DFT results

formula & symmetry & case & functional & remark & result & experiment \\
\hline
trigonal BaLa & P-3m1 & - & DFT (LDA) & - & cell volume per atom 41 Å3/atom & - \\
trigonal Hf2Ta3VC6 & P-3m1 & - & SevenNet-l3i5 (machine-learned potential) & - & heat of formation -0.8 eV/atom & - \\
PtCu2Al & F-43m & - & DFT-PBEsol & - & average DOS within approximately ±0.2 eV of the Fermi level 0.319 states/eV per atom; average electron speed at the Fermi level 10.04 10⁵ m/s; elastic stiffness c11 175.9 GPa; elastic stiffness c12 186.4 GPa; elastic stiffness c44 97.92 GPa & - \\
rhombohedral Fe2Mn2Al & R-3m & - & DFT (r2SCAN) & - & theoretical VBM–CBM gap 0.0 eV & - \\
rhombohedral rubidium hexafluoroiridate(V) (RbIrF6) & R-3m & - & DFT (r2SCAN) & - & magnetic moment 0.2 μB/atom & - \\
Pb3SnSTe3 & R3m & +2% uniaxial strain along [0001] & hybrid DFT (HSE06) & - & cell volume per atom 32 Å3/atom & - \\
trigonal Nb2W3C2N3 & P3m1 & - & PET-OMAD-S (machine-learned potential) & - & heat of formation -0.6 eV/atom & - \\
tetragonal ordered Cd0.25Hg0.5Mg0.25Te & I-4 & - & DFT-PBEsol & - & cell volume per atom 34 Å3/atom & - \\
hexagonal HfCoP & P-6m2 & - & HISS+SOC & - & theoretical VBM–CBM gap 0.0 eV & - \\
orthorhombic HfMo2O & Cmmm & - & DFT-PBEsol & - & lowest q = 0 optical phonon frequency ν_opt (minus sign if imaginary) -92.01 cm⁻¹ & - \\
orthorhombic Pt5Ag & Cmmm & - & BLYP & - & cell volume per atom 17 Å3/atom & - \\
orthorhombic SrCa2Te3 & Immm & - & DFT (r2SCAN) & - & cell volume per atom 34 Å3/atom & - \\
monoclinic Sr2CrNbO6 & C2/m & - & PBEsol+DMFT & not the ground state & theoretical VBM–CBM gap 2.1 eV & Sr2CrNbO6 (Fm-3m): band gap = 2.36 eV (diffuse reflectance) \\
tetragonal ordered ZnSn0.5Ge0.5Sb2 & I-4 & - & DFT-PBEsol & - & cell volume per atom 30 Å3/atom & - \\
tetragonal In2AlNP2 & I-4m2 & - & DFT (r2SCAN) & - & CBM effective mass 0.09 m_e & - \\
hexagonal KAuCl2 & P63/mmc & - & HISS+SOC & - & lowest q = 0 optical phonon frequency ν_opt (minus sign if imaginary) 11.61 cm⁻¹ & - \\
RbScTe2 & R-3m & - & PET-MAD-S 1.6 (machine-learned potential) & without LO-TO splitting & ω_max(Γ) 244 cm⁻¹ & - \\
NiMoO3 & R-3 & -2% biaxial strain in the (0001) plane & hybrid DFT (HSE06) & doubtful: the run may have ended in a false, metastable or unconverged electronic or spin state & magnetic moment 0.2 μB/atom & - \\
RbCrTe2 & R3m & - & HLE16 & - & magnetic moment 0.8 μB/atom & - \\
rhombohedral TaS2H & R3m & - & HSE06+D3 & - & lowest q = 0 optical phonon frequency ν_opt (minus sign if imaginary) 271.1 cm⁻¹ & - \\
Ta9Sn2Pb & C2/m & -2.4% biaxial strain in the (100) plane & PET-OMAD-S (machine-learned potential) & - & cell volume per atom 18 Å3/atom & - \\
rhombohedral KNa2P & R3m & - & DFT-PBEsol & without LO-TO splitting & ω_max(Γ) 236 cm⁻¹ & - \\
tetragonal Ag2CoSnS4 & I-42m & - & DFT-PBEsol & - & largest atomic spin magnetic moment 1.911 μ_B & - \\
orthorhombic BiN2F5 & Immm & in the SbN2F5 lattice & r²SCAN+D3(BJ) & - & average nearest-neighbor distance ⟨dNN⟩ 1.752 Å; average Bi-site bond length (6 nearest neighbors) 1.983 Å & - \\
rhombohedral SrIrCuZn & R3m & uniaxially strained by -1% along [1-100] & r²SCAN+SOC & - & theoretical VBM–CBM gap 0.0 eV & - \\
BaLaAu2Sn2 & C2/m & - & hybrid DFT (HSE06) & - & theoretical VBM–CBM gap 0.0 eV & - \\
orthorhombic BaGa2Se2Te2 & Cccm & - & PET-OMAD-S (machine-learned potential) & without LO-TO splitting & ω_max(Γ) 253 cm⁻¹ & - \\
MgCd2PbSSe3 & Pm & - & DFT (LDA) & - & heat of formation -0.7 eV/atom & - \\
monoclinic indium(II) selenide (InSe) & C2/m & - & rVV10 & - & cell volume per atom 30 Å3/atom & - \\
NiPt2Au9 & C2/m & - & r²SCAN+SOC & - & theoretical VBM–CBM gap 0.0 eV & - \\
monoclinic ordered ZnMnS1.5Te0.5 & Pm & - & DFT-PBEsol & - & cell volume per atom 20 Å3/atom & - \\
Eu2Pd4AsP3 & Amm2 & - & optB86b-vdW+U & - & theoretical VBM–CBM gap 0.0 eV & - \\